Simulation summary

At the GGA-PBEsol level, Al₃GaInSb₅ (R3m) (remark: without LO-TO splitting) shows a highest zone-center phonon of 320 cm⁻¹. According to r²SCAN, a lead dopant on an arsenic site (Pb_As) (site 4 of 4) in As₈Hf₂Ni₃Zr₂ (P4̄m2) (12.5% Pb) has a density of states within about 0.4 eV of the Fermi level of 0.485 states/eV per atom. According to LDA, the (112̄0) face of AlP₃ (R3̄m) (10.6 Å film) has an electron affinity of 5.08 eV. At the PBEsol+DMFT level, a neutral strontium vacancy (V_Sr) (site 2 of 2) in MnN₃Sr₃ (Cmcm) (28-atom cell) shows a largest lasting moment of a d shell in the paramagnet of 1.828 μB and a largest instantaneous moment of a d shell of 2.346 μB. At the GGA-PBEsol level, CdS (R3m) shows a volume of 24.7 Å³ per atom. Experimentally, CdS (F-43m) has a volume of 24.81 Å³/atom (diffraction). According to HSE, NbO₄Sc (Pnc2) has a calculated widest gap near the Fermi level of 4.923 eV and a calculated gap between filled and empty levels of 4.923 eV. Experiment gives NbO4Sc (monoclinic wolframite-type, P2/c) a band gap of 4.8 eV (powder, UV-vis diffuse reflectance). At the rev-vdW-DF2 level, a palladium dopant on an antimony site (Pd_Sb) (6-fold site) in Sb₄Te₃ (R3̄m) (1 in 16) (remark: doubtful: it includes the strain energy of another functional's geometry) shows a substitution energy of -0.08 eV. According to HSE, an arsenic dopant on a sulfur site (As_S) in Ag₂CdS₄Sn (I4̄2m) (1 in 16) (remark: doubtful: it includes the strain energy of another functional's geometry) has a substitution energy of 1.74 eV. According to rVV10, Se substituting for S in 1T-TiS2 (P-3m1) (1 in 18) has a substitution energy of 0.54 eV. According to r2SCAN+D3(BJ), the (010) face of Hf₂N₄NbV (Cm) (7.8 Å film) (remark: doubtful: it includes the strain energy of another functional's geometry) has a surface energy of 3.11 J/m². At the GGA-PBEsol level, AsBa₈PRh₂ (P1̄) shows a density of 4.262 g/cm³, a mean distance to the nearest neighbour of 3.062 Å, a lattice constant a of 8.027 Å, a lattice constant b of 9.086 Å, a lattice constant c of 9.179 Å and a mean distance from P to its 6 nearest neighbours of 3.124 Å. According to GGA-PBEsol, a neutral cadmium-on-lead antisite (Cd_Pb) (site 1 of 3) in CdPb₆Te₇ (I4/mmm) (28-atom cell, from the pure elements) has a formation energy of 0.31 eV. At the r²SCAN level, Bi₃IrO₇ (Cmcm) shows a lattice constant a of 7.704 Å, a lattice constant b of 10.69 Å and a lattice constant c of 7.474 Å. At the GGA-PBEsol level, the (10-10) surface of Sc3FeGa3Sn2 (P-62m) (12.0 Å film) shows a work function of 3.76 eV. According to mBEEF, CuLaY₂ (P4/mmm) has a calculated band gap of 0.00 eV. At the HSE level, the (110) face of CaMoO₄ (I4₁/amd) (5.2 Å film) shows a calculated smallest direct gap of 5.630 eV. Experiment gives bulk CaMoO4 (I41/a) a band gap of 3.87 eV (powder, optical band gap). According to PBEsol+DMFT, the (100) face of As₂HfMn₄ (P4₂/mnm) (10.4 Å film) has a largest lasting moment of a d shell in the paramagnet of 3.552 μB and a largest instantaneous moment of a d shell of 3.710 μB. According to TM, a neutral La interstitial in CaLa2Zn (P4/mmm) (32-atom cell) has a density of states within about 0.4 eV of the Fermi level of 1.197 states/eV per atom. At the GGA-PBEsol level, Mg₆S₅Se (C2/m) shows a formation energy of -1.45 eV per atom. At the PET-OMat-S (machine-learned potential) level, a cadmium dopant on a gallium site (Cd_Ga) (site 1 of 4) in Ga₆P₅Sb (Cm) (1 in 18) shows a substitution energy of 0.67 eV. According to GGA-PBEsol, Fe₁₁Ir₄Mn (Pm3̄m) has a volume of 12.2 Å³ per atom. At the PBEsol+D3 level, the (010) surface of Hg5SeTe4 (Cm) (9.1 Å film) (remark: doubtful: it includes the strain energy of another functional's geometry) shows a surface energy of 0.36 J/m². According to MS1, a magnesium dopant on a silver site (Mg_Ag) in AgPd₅Si (P4/mmm) (1 in 4) (remark: doubtful: it includes the strain energy of another functional's geometry) has a substitution energy of -1.91 eV. According to rVV10, At₃Sb (R3̄) has an elastic constant C13 of 11.15 GPa, an elastic constant C33 of 26.20 GPa, an elastic constant C44 of 7.90 GPa and a Poisson's ratio (Hill average) of 0.294. According to MACE-MPA-0 (machine-learned potential), an aluminum dopant on a tin site (Al_Sn) (site 1 of 3) in Ag₃Ba₂MgSn₄ (C222) (1 in 12) has a substitution energy of 0.38 eV. At the MS0 level, the (100) surface of ScHfTaO6 (P42nm) (9.6 Å film) shows an electron affinity of 3.89 eV. At the PBEsol0 level, a neutral aluminum vacancy (V_Al) in AlCd₂LiSe₄ (I4̄) (40-atom cell) shows a net spin moment of the cell of 1 μB. At the LDA level, Al₃Au₇ (P6₃mc) shows a density of states within about 0.4 eV of the Fermi level of 0.271 states/eV per atom. According to GGA-PBEsol, the (100) surface of MgHf4N5 (I4/m) (10.6 Å film) has a surface energy of 2.32 J/m². At the HSE level, the (10-10) surface of Ba2RhNi2 (R-3m) (3.7 Å film) (remark: doubtful: it includes the strain energy of another functional's geometry) shows a surface energy of 0.54 J/m². At the LDA level, a neutral tellurium-on-tin antisite (Te_Sn) (site 2 of 2) in PbSn₃Te₄ (Cmmm) (32-atom cell, from the pure elements) (remark: doubtful) shows a formation energy of 1.17 eV. At the GGA-PBEsol level, a silicon dopant on an arsenic site (Si_As) in AsO₃Sc (R3m) (1 in 7) shows a net spin moment of the cell of 1 μB and a largest spin moment on one atom of 0.282 μB.